First-principles data

Au$_4$Cu$_2$Li$_3$ (C2/m) by r²SCAN => DOS near E$_F$ (about ±0.4 eV) 0.243 states/eV per atom, shear modulus (VRH average) 31.13 GPa, VRH-averaged elastic modulus E 83.99 GPa, VRH Poisson's ratio 0.349, longitudinal sound speed in the polycrystalline material 3.383 km/s, shear sound speed (polycrystalline) 1.630 km/s
LaScNi$_2$Ga$_2$ (P$\bar{3}$m1), (11$\bar{2}$0) facet, 8.5 Å film by r²SCAN => DOS near E$_F$ (about ±0.2 eV) 0.911 states/eV per atom
ordered ZnS$_{0.25}$Se$_{0.75}$ (P$\bar{4}$3m), point defect As$_{S}$, 1 in 4 by PBEsol => substitutional energy 2.26 eV
NpP (Pm$\bar{3}$m) by PBEsol => C44 20.46 GPa, maximum spin magnetic moment on a single atom 3.330 μB, VRH Poisson's ratio 0.387, longitudinal sound speed in the polycrystalline material 3.559 km/s, shear sound speed (polycrystalline) 1.527 km/s, Debye characteristic temperature from elastic data 194.8 K; vs experimental value: NpP (Fm-3m): ordered moment = 2.2 μB (for Np)
Fe$_2$Ni$_7$ (P$\bar{6}$2m), point defect Vac$_{Fe}^{0}$, 27-atom cell, Ni-rich by PBEsol => defect formation enthalpy ΔH$_f$ 1.26 eV
BaAlSiF (P4/nmm), neutral Si vacancy, 32-atom cell, from the pure elements by rVV10 (remark: doubtful: it includes the strain energy of another functional's geometry) => defect formation enthalpy ΔH$_f$ 1.30 eV
Ba$_3$NiO$_4$ (R$\bar{3}$c), point defect Cl$_{O}$ (next to 6 Ba), 1 in 16 by PBEsol => total spin moment m$_s$ of the cell 7 μB, maximum spin magnetic moment on a single atom 1.168 μB
TaCu (P4/nmm), (001) surface, 15.1 Å film by r²SCAN => specific surface energy 3.35 J/m^2
In3Ga2Al2As7 (I-4m2), Hg substituting for Al, 1 in 4 by vdW-DF2 => theoretical energy separation between the highest filled and lowest empty states 0.000 eV
BaMg$_2$AuZn (I4mm) by r²SCAN => formation enthalpy -0.40 eV per atom
NiAgCu$_2$ (I4/mmm), point defect Vac$_{Cu}^{0}$, 32-atom cell, from the pure elements by PBEsol => defect formation enthalpy ΔH$_f$ 1.21 eV
BaPdAg$_2$Ga$_4$ (R$\bar{3}$m), (10$\bar{1}$0) facet, 3.8 Å film by LDA (remark: doubtful: it includes the strain energy of another functional's geometry) => specific surface energy 1.10 J/m^2
Rh$_5$CuAl$_6$ (Immm), (001) facet, 12.8 Å film by r2SCAN+rVV10+SOC => DOS near E$_F$ (about ±0.2 eV) 0.356 states/eV per atom
KTcCl3 (Cc), Se substituting for Cl (site 1 of 6), 1 in 24 by r2SCAN+rVV10 => total spin moment m$_s$ of the cell 1 μB, maximum spin magnetic moment on a single atom 0.427 μB
V2AlN (R-3m), (11-20) surface, 5.7 Å film by r²SCAN => average nearest-neighbor distance 2.114 Å, distance between the top and bottom atomic planes of the slab 4.542 Å, minimum interatomic distance 1.857 Å
Ni$_6$CuAgAl$_4$ (I4/mmm) by LDA => DOS near E$_F$ (about ±0.4 eV) 0.466 states/eV per atom, energy of mixing ΔE$_{mix}$ (reference states: Ni$_3$CuAl$_2$ and Ni$_3$AgAl$_2$, both in space group P4/mmm) 20.03 meV/atom